{"formula": "Li2BeSiS4", "sg": "I-4", "xc": "r2SCAN", "remark": "without LO-TO splitting", "highest zone-center phonon [cm-1]": 542}
{"formula": "zirconium tin selenide (ZrSn2Se4)", "sg": "Pbam", "xc": "r2SCAN+rVV10", "remark": "without LO-TO splitting", "highest zone-center phonon [cm-1]": 229}
{"formula": "SrSi(AsO4)2", "sg": "C2/m", "xc": "r2SCAN", "remark": "has imaginary modes; without LO-TO splitting", "highest zone-center phonon [cm-1]": 969}
{"formula": "olivine LiFePO4", "xc": "r2SCAN+U", "remark": "without LO-TO splitting", "highest zone-center phonon [cm-1]": 1132}
{"formula": "Na3La9O3(BO3)8", "sg": "P-62m", "xc": "r2SCAN", "remark": "without LO-TO splitting", "highest zone-center phonon [cm-1]": 1353}
{"formula": "CeVO4Cl", "sg": "C2/m", "xc": "r2SCAN", "remark": "without LO-TO splitting", "highest zone-center phonon [cm-1]": 906}
{"formula": "sodium nickel zirconium fluoride (NaNiZr2F11)", "sg": "C2/m", "xc": "r2SCAN+U", "remark": "has imaginary modes; without LO-TO splitting", "highest zone-center phonon [cm-1]": 636}
{"formula": "open-framework Si (Si24)", "sg": "Cmcm", "xc": "r2SCAN", "remark": "without LO-TO splitting", "highest zone-center phonon [cm-1]": 524, "expt.": "Si (Fd-3m): highest zone-centre phonon 521 cm⁻¹ (at room temperature, by Raman spectroscopy)"}
{"formula": "Mn2OF3", "sg": "Imma", "xc": "r2SCAN+U", "remark": "without LO-TO splitting", "highest zone-center phonon [cm-1]": 594}
{"formula": "KSbCl6", "sg": "C2/c", "xc": "r2SCAN+rVV10", "remark": "without LO-TO splitting", "highest zone-center phonon [cm-1]": 346}
{"formula": "SrAgAsO4", "sg": "Cmcm", "xc": "r2SCAN", "remark": "has imaginary modes; without LO-TO splitting", "highest zone-center phonon [cm-1]": 834}
{"formula": "alpha-K2AgF4", "xc": "PBEsol+U", "remark": "without LO-TO splitting", "highest zone-center phonon [cm-1]": 411}
{"formula": "BiNb3O9", "sg": "P21/m", "xc": "r2SCAN", "remark": "has imaginary modes; without LO-TO splitting", "highest zone-center phonon [cm-1]": 925}
{"formula": "NiP2O6", "sg": "C2/c", "xc": "r2SCAN+U", "remark": "without LO-TO splitting", "highest zone-center phonon [cm-1]": 1342}
{"formula": "lithium dysprosium oxide (LiDyO2)", "sg": "Pnma", "xc": "r2SCAN", "remark": "without LO-TO splitting", "highest zone-center phonon [cm-1]": 682}
{"formula": "SbTeSe3", "sg": "P21/m", "xc": "r2SCAN+rVV10", "remark": "has imaginary modes; without LO-TO splitting", "highest zone-center phonon [cm-1]": 263}